DFT-r2SCAN run on CaScAuTe3 in P2_1/m, No. 11, (110) slab, 10.9 Å film finished: E_vac − E_VBM = 4.64 eV
DFT (LDA) run on SnWMoS6, sheet finished: E_vac − E_VBM = 5.95 eV
r2SCAN+D3(BJ) run on ScBr2I in C2/m, No. 12, sheet, 2 layers finished: E_vac − E_VBM = 7.06 eV
DFT-PBEsol run on In4GaAs3Sb2 in Cm, (010) surface, 8.7 Å film finished: E_vac − E_VBM = 4.76 eV
WC run on CsSnS3, (110) film, about 7 Å thick finished: E_vac − E_VBM = 5.08 eV
DFT-HSE06 run on Sr3SeTe2 in Immm, No. 71, (010) slab, 13.0 Å film finished: E_vac − E_VBM = 4.90 eV
DFT (LDA) run on InAl2Sb3 in Imm2, No. 44, (010) slab, 20.0 Å film finished: E_vac − E_VBM = 4.73 eV
vdW-DF2 run on Be2SnGeP4 in I-4, No. 82, (100) slab, 13.2 Å film (remark: doubtful: the cells may differ in a second way, such as a distortion that only some of them made, so their differences needn't come from the stated change) finished: E_vac − E_VBM = 5.37 eV
HSE06+D3(BJ) run on TiCl2 in R3m, No. 160, sheet, 2 layers finished: E_vac − E_VBM = 4.51 eV
DFT-HSE06 run on Cs2GeF2Cl4 in I4/mmm, (100) surface, 3.5 Å film finished: E_vac − E_VBM = 7.41 eV
DFT-HSE06 run on Rb2OsO4 in I-42m, No. 121, (101) slab, 15.2 Å film finished: E_vac − E_VBM = 4.54 eV
DFT-PBEsol run on PbCdSn2Te4 in C2/m, No. 12, (010) slab, 11.1 Å film finished: E_vac − E_VBM = 4.33 eV
r2SCAN+rVV10 run on YScInN3 in P4/nmm, No. 129, (001) slab, 13.9 Å film finished: E_vac − E_VBM = 3.25 eV
r2SCAN+rVV10 run on GeSe in Imm2, (100) surface, 11.3 Å film finished: E_vac − E_VBM = 5.25 eV [measured: GeSe (orthorhombic layered, Pnma): ionisation energy = 5.12 eV ((100) face, UPS)]
HISS run on InGeS3, neutral antisite germanium on the sulfur sublattice (site 3 of 3) in a sheet, 30-atom cell (remark: doubtful) finished: E_vac − E_VBM = 5.92 eV
DFT-HSE06 run on Ba2Cu2O3, (100) film, about 13 Å thick (on the ordered crystal's own axes), with Ca for the outermost Ba finished: E_vac − E_VBM = 5.04 eV